DFT results

* monoclinic AlPt (C2/m): HSE06 theoretical electronic band gap 0.0 eV; vs lab value: AlPt (cubic chiral B20 (FeSi type), P213): band gap = 0 eV (metallic, no gap)